First-principles data

rock-salt gallium monotelluride (space group Fm-3m) / DFT (PBE) / DOS within ~0.2 eV of E_F: 0.385 states/eV per atom / average Fermi velocity: 11.73 10⁵ m/s
hexagonal LiPSr (space group P6_3/mmc) / DFT (PBEsol) (remark: without LO-TO splitting) / highest-frequency Γ mode without LO–TO splitting: 418 1/cm
tetragonal AsGa2N (space group P-4m2) / PET-OMAD-S (machine-learned potential) / single-crystal elastic constant C44: 63.99 GPa / polycrystalline Poisson's ratio ν (Hill average): 0.256 / empirical Vickers hardness estimate: 9.136 GPa / polycrystalline longitudinal elastic wave velocity v_l: 5.651 km/s / shear sound speed (polycrystalline): 3.237 km/s / Debye characteristic temperature from elastic data: 421.2 K
tetragonal Al2RhTa (space group P4/mmm) / PW91 / in-plane ρ_0 × λ (⊥ c): 9.909 10⁻¹⁶ Ω m² / ρ_0λ along c: 15.52 10⁻¹⁶ Ω m²
zinc-blende boron monophosphide, uniaxial strain ∥ [111]: -0.75% / GW (G₀W₀@PBE) / calculated smallest direct gap: 4.242 eV; vs expt.: BP (F-43m): smallest direct gap = 4.25 eV (film, photo- and electroreflectance)
galena (lead monosulfide) (space group Fm-3m) / DFT (PBEsol) / a-axis length: 5.903 angstrom / mass per unit volume: 7.727 g cm⁻³ / ⟨d_NN⟩: 2.951 angstrom / average nearest-neighbor distance around Pb (CN = 6): 2.951 angstrom; vs expt.: a = 5.94 Å (300 K), density = 7.6 g/cm³ (rock salt, 300 K)
trigonal AgIrMoRu (space group P3m1) / DFT (PBEsol) / enthalpy of formation: 0.17 eV per atom
LaYO3 (space group P3m1) / DFT (PBEsol) / lowest q = 0 optical phonon frequency ν_opt (minus sign if imaginary): 119.6 1/cm / directionally averaged lattice thermal conductivity κ_L at 300 K: 4.950 W/m-K / basal-plane (⊥ c) lattice thermal conductivity at T = 300 K: 4.892 W/m-K / c-axis κ_lat at 300 K: 5.065 W/m-K / direction-averaged lattice contribution to the thermal conductivity at 300 K with every element isotopically pure: 4.951 W/m-K
rhombohedral Y2C (yttrium hypocarbide) (space group R-3m) / DFT (PBEsol) / DOS within ~0.2 eV of E_F: 0.917 states/eV per atom / average Fermi velocity: 2.226 10⁵ m/s / intraband plasma frequency ω_p (isotropic average): 2.564 eV / Drude ħω_p (ab-plane component): 2.883 eV / c-axis Drude plasma frequency: 1.761 eV / bulk resistivity × MFP, directional mean: 18.14 10⁻¹⁶ Ω m²
4H-Ag (space group P63/mmc), -4.5% biaxial strain in the (0001) plane, other dimensions held / DFT (PBEsol) / resistivity ρ at 300 K: 1.4 μΩ·cm; vs expt.: unstrained Ag (Fm-3m): resistivity = 1.59 μΩ cm (DC)
tetragonal C2NTi2V (space group I4mm) / DFT (r2SCAN) / lowest q = 0 optical phonon frequency ν_opt (minus sign if imaginary): 236.4 1/cm
cubic strontium difluoride / DFT (PBEsol) / lowest q = 0 optical phonon frequency ν_opt (minus sign if imaginary): 216.6 1/cm / directionally averaged lattice thermal conductivity κ_L at 300 K: 8.737 W/m-K / direction-averaged lattice contribution to the thermal conductivity at 300 K with every element isotopically pure: 8.750 W/m-K; vs expt.: thermal conductivity = 8.3 W/(m K) (cubic, single crystal, 300 K)